DFT results

Task: estimate the PET-OMAD-S (machine-learned potential) result for Cs₂CuAlCl₆ (cesium copper aluminum chloride) [Fm-3m].
Answer: mean atomic volume 23.7 A^3/atom

Q: What does PET-OMat-S (machine-learned potential) give for ilmenite-type MgSnO3 [R-3]?
A: The mean atomic volume is 11.7 A^3/atom.

Q: What does PET-MAD-S 1.6 (machine-learned potential) give for CsTlI₂ (cesium thallium iodide) [P-3m1]?
A: The mean atomic volume is 50.3 A^3/atom.

Q: What does PET-OMat-S+D3(BJ) (machine-learned potential) give for strontium zirconate (SrZrO₃) [Pnma]?
A: The mean atomic volume is 13.9 A^3/atom.
Experimentally, it has a volume of 13.79 Å³/atom (diffraction).

Task: estimate the PET-OMAD-S+D3(BJ) (machine-learned potential) result for BaAlSiH [P3m1] (+1% biaxial strain in the (10-10) plane).
Answer: mean atomic volume 19.8 A^3/atom

Task: estimate the GFN1-xTB (tight binding) result for In₃Ga₂AlN₆ (indium gallium aluminum nitride) [P3m1].
Answer: mean atomic volume 14.9 A^3/atom

Q: What does DFT (LDA) give for CuPt-ordered InAlP2 [R3m]?
A: The mean atomic volume is 22.6 A^3/atom.

Q: What does DFT (LDA) give for InAs [P4/nmm]?
A: The mean atomic volume is 22.8 A^3/atom.
When InAs (F-43m) is measured, the volume is 27.79 Å³/atom (diffraction).

Q: What does revTPSS give for alpha-titanium [P6₃/mmc]?
A: The mean atomic volume is 16.8 A^3/atom.
In the lab, Ti (P63/mmc) shows a volume of 17.64 Å³/atom (diffraction).

Q: What does DFT-r2SCAN give for TiGe (titanium germanide) [P6₃/mmc]?
A: The mean atomic volume is 21.4 A^3/atom.

Q: What does DFT-PBEsol give for Pd₃Au₃Sn₂ intermetallic [P-6m2]?
A: The mean atomic volume is 17.1 A^3/atom.

Q: What does DFT-r2SCAN give for Ta₃V₂N₅ (tantalum vanadium nitride) [Amm2]?
A: The mean atomic volume is 9.9 A^3/atom.